First-principles data

Compound; Symmetry; Method; Result; experimental value
anticotunnite Na2S; -; HSE; computed least direct gap 3.23 eV; -
Fe2O(AsO4); #15; PBE0; "computed least direct gap 2.14 eV; density 4.61 g/cm³"; -
LiAlSe2; #122; GGA-PBE; computed least direct gap 2.97 eV; LiAlSe2 (Pna21): band gap = 3.6 eV (powder, optical band gap)
RbAuS2; #47; HSE; computed least direct gap 1.99 eV; -